DFT results

Compound	Symmetry	Theory	Remark	Result	experimental value
TiTaN	P3m1	r2SCAN+rVV10	-	magnetic moment 0.00 μB/atom	-
Rb₃I₂Br	Immm, orthorhombic	r2SCAN+rVV10	-	calculated band gap 4.39 eV	-
hübnerite (WMnO₄)	-	HSE06	-	formation energy -2.16 eV/atom	formation enthalpy -1305 kJ/mol, or -2.255 eV/atom (powder, 298.15 K)
Ni₇MgGe₁₂O₃₂	Cm, monoclinic	r2SCAN+U	the magnetic order is undecided	magnetic moment 0.04 μB/atom	-